r²SCAN gives Sr5GeP2 (P21/c, #14) a formation energy of -1.01 eV per atom.

r²SCAN predicts that SnZnP2 (P-4m2, #115) has a formation energy of -0.27 eV per atom. Experimentally, SnZnP2 (I-42d) has a formation enthalpy of -86.6 kJ/mol, or -0.224 eV/atom.

r²SCAN predicts that Cr3SiTe3 (Cm, #8) has a formation energy of 0.07 eV per atom.

r²SCAN gives Hf2SiN4 (P-4m2, #115) a formation energy of -1.54 eV per atom.

r²SCAN predicts that LaLi3As2 (Pbcn, #60) has a formation energy of -1.13 eV per atom.

r²SCAN predicts that NbCuSr3N4 (P-1, #2) (without spin polarization) has a formation energy of -0.96 eV per atom.

r2SCAN+rVV10 predicts that AlMn3MoAs4 (Cmc21, #36) has a formation energy of -0.38 eV per atom.

r2SCAN+rVV10 predicts that NiBBi (P-1, #2) has a formation energy of -0.08 eV per atom.

r²SCAN gives ZrCa3O5 (P3, #143) a formation energy of -3.34 eV per atom.

r2SCAN+U gives MnTi2GeO6 (P-1) a formation energy of -2.66 eV per atom.

r2SCAN+rVV10 gives Zr2WSe7 (P21/m) a formation energy of -1.10 eV per atom.

r²SCAN gives NdInVN3 (P21/c) a formation energy of -0.95 eV per atom.

r2SCAN+rVV10 gives Si3BP5 (Cm, #8) a formation energy of -0.18 eV per atom.

r²SCAN gives WO3 (Pmc21, #26) (without spin polarization) a formation energy of -2.30 eV per atom. Experiment gives WO3 (P21/c) a formation enthalpy of -842.9 kJ/mol, or -2.184 eV/atom.

r²SCAN gives Hf3In4O12 (R3, #146) a formation energy of -2.73 eV per atom.

r²SCAN predicts that AlMnBa2N3 (C2/c, #15) has a formation energy of -0.96 eV per atom.